PdIrLa2 (Fm-3m, No. 225), Fe substituting for Ir, on 1 of 8 sublattice sites
functional: r²SCAN
remark: doubtful: the run may have ended in a false, metastable or unconverged electronic or spin state
lattice parameter a: 7.247 Å
average bond length at the dopant site (8 nearest neighbors): 3.185 Å
ΔV/V (per-atom volumes): 0.403 %

HgSrAs2O7 (P-1, No. 2)
functional: r²SCAN
lattice parameter a: 5.822 Å
unit cell dimension b: 7.292 Å
unit cell dimension c: 7.544 Å
experiment: a = 5.805, b = 7.248, c = 7.524 Å (single crystal, single-crystal X-ray diffraction, on the paper's own axes)

TiZr2GeO8 (C222, No. 21), Nb substituting for Ti, on 1 of 4 sublattice sites
functional: r²SCAN
lattice parameter a: 5.476 Å
unit cell dimension b: 10.22 Å
unit cell dimension c: 5.476 Å
average bond length at the dopant site (6 nearest neighbors): 1.994 Å
ΔV/V (per-atom volumes): 1.201 %

ordered Mg0.5Zn0.5Sc2O4 (R3m, No. 160)
functional: r²SCAN
lattice parameter a: 6.203 Å
unit cell dimension c: 14.88 Å

Hf5SSe8Te (Cm)
functional: HSE06+D3
lattice parameter a: 6.485 Å
unit cell dimension b: 18.72 Å
unit cell dimension c: 6.421 Å
crystal density: 7.173 g/cm3
average nearest-neighbour interatomic distance: 2.633 Å
cell angle beta (conventional cell): 90.86 deg

InGa6AlP8 (P1)
functional: r²SCAN
lattice parameter a: 3.878 Å
unit cell dimension b: 6.840 Å
unit cell dimension c: 13.46 Å

calcium pyrotantalate (C2/m, No. 12)
functional: HSE
lattice parameter a: 6.680 Å
unit cell dimension b: 9.749 Å
unit cell dimension c: 5.535 Å

Ta4AlSi (I422), Mo substituting for Ta, 1 in 16
functional: r²SCAN
lattice parameter a: 6.237 Å
unit cell dimension c: 5.062 Å
average bond length at the dopant site (15 nearest neighbors): 3.035 Å
ΔV/V (per-atom volumes): -0.610 %